Simulation summary

Task: estimate the HSE06+D3(BJ) result for SiC (silicon carbide) [Cmmm] (biaxial ε∥ = +0.8%, (001) plane).
Answer: volume 14 Å³ per atom
In the lab, unstrained SiC (R3m) shows a volume of 10.34 Å³/atom (diffraction).

Task: estimate the LDA result for Ag2HgSnSe2Te2 [Fmm2].
Answer: density of states within about 0.2 eV of the Fermi level 0.114 states/eV per atom